Simulation summary

Crystal & Symmetry & System & measured & Functional & Computed band gap Eg [eV] \\
\hline
Tl2Fe2Cl7 & Cm, monoclinic & - & - & hybrid DFT (HSE06) & 2.39 \\
FeVSe3 & P21 & - & - & hybrid DFT (HSE06) & 1.48 \\
KCr2TiO8 & C2/m, monoclinic & - & - & hybrid DFT (HSE06) & 0.30 \\
lisiguangite (BiCuPtS3) & - & - & - & GW (G₀W₀@r2SCAN) & 1.05 \\
KCuVBr5 & C2/c, monoclinic & - & - & hybrid DFT (HSE06) & 1.49 \\
Cu2CdSnTe2Se2 & Fmm2, orthorhombic & - & - & GW (G₀W₀@HSE06) & 0.69 \\
Pb0.745Sn0.255S & Fm-3m, cubic & random mixed crystal & - & hybrid DFT (HSE06) & 0.61 \\
Cr(SO4)2 & R3 & - & - & hybrid DFT (HSE06) & 0.19 \\
Ce(OH)2Cl & P21/m, monoclinic & - & - & hybrid DFT (HSE06) & 4.31 \\
Cu2MoO4 & Fddd, orthorhombic & - & - & GW (G₀W₀@r2SCAN) & 2.68 \\
sodium trititanate & P21/m, monoclinic & r²SCAN-relaxed geometry & optical gap 3.7 eV (pristine, undoped, UV-vis diffuse reflectance) & G₀W₀@HSE06 & 5.58 \\
MgCo3FeO8 & C2/m & - & - & hybrid DFT (HSE06) & 2.50 \\
Sr2AmVO6 & Fm-3m, cubic & - & - & hybrid DFT (HSE06) & 1.26 \\
AgV2S4 & C2/m, monoclinic & - & - & hybrid DFT (HSE06) & 0.40 \\
Cu2CdGeSe3S & Cm, monoclinic & - & - & GW (G₀W₀@r2SCAN) & 0.86 \\
CuVO4 & Imma, orthorhombic & - & - & GW (G₀W₀@r2SCAN) & 1.28 \\
Zn0.25Mn0.75Se & F-43m, cubic & random mixed crystal & - & hybrid DFT (HSE06) & 2.99 \\
LaBi6O4(PO4)4 & P-1, triclinic & - & - & hybrid DFT (HSE06) & 1.19 \\
BaCu2F7 & C2/c, monoclinic & - & - & hybrid DFT (HSE06) & 0.64 \\
chalcopyrite zinc tin nitride & I-42d, tetragonal & - & - & GW (G₀W₀@r2SCAN) & 1.12 \\
Cs3K2ScF9 & P-3m1, trigonal & - & - & hybrid DFT (HSE06) & 0.24 \\
Cs3Ce3YS8 & R-3m, rhombohedral & - & - & hybrid DFT (HSE06) & 1.25 \\
pyrite-type RuS2 & Pa-3 & on the r2SCAN structure & band gap 1.25 eV (pyrite, n-type) & G₀W₀@PBE & 1.11 \\
Ba3CrU2S9 & P-3m1, trigonal & - & - & hybrid DFT (HSE06) & 1.01 \\
SrCuTeF & P4/nmm, tetragonal & - & - & GW (G₀W₀@r2SCAN) & 2.92 \\
Th2Se5 & Pbcn, orthorhombic & r²SCAN-relaxed geometry & - & G₀W₀@PBE & 1.38 \\
KCu4F8 & C2/m, monoclinic & - & - & hybrid DFT (HSE06) & 0.20 \\
monoclinic strontium chromate & - & r²SCAN-relaxed geometry & optical gap 2.45 eV (taken as an indirect gap, at an unstated temperature, by optical absorption, on a single crystal) & G₀W₀@PBE & 5.04 \\
rhodium diarsenide & P21/c, monoclinic & - & optical gap 1.15 eV (300 K, direct) & GW (G₀W₀@r2SCAN) & 0.56 \\
K2BaAcF8 & I-4m2, tetragonal & - & - & hybrid DFT (HSE06) & 0.18 \\
K2Hg2NiBr8 & C2/m & - & - & r2SCAN+U+rVV10 & 1.99 \\
Li3Pu3TaS8 & R-3m, rhombohedral & - & - & hybrid DFT (HSE06) & 0.38 \\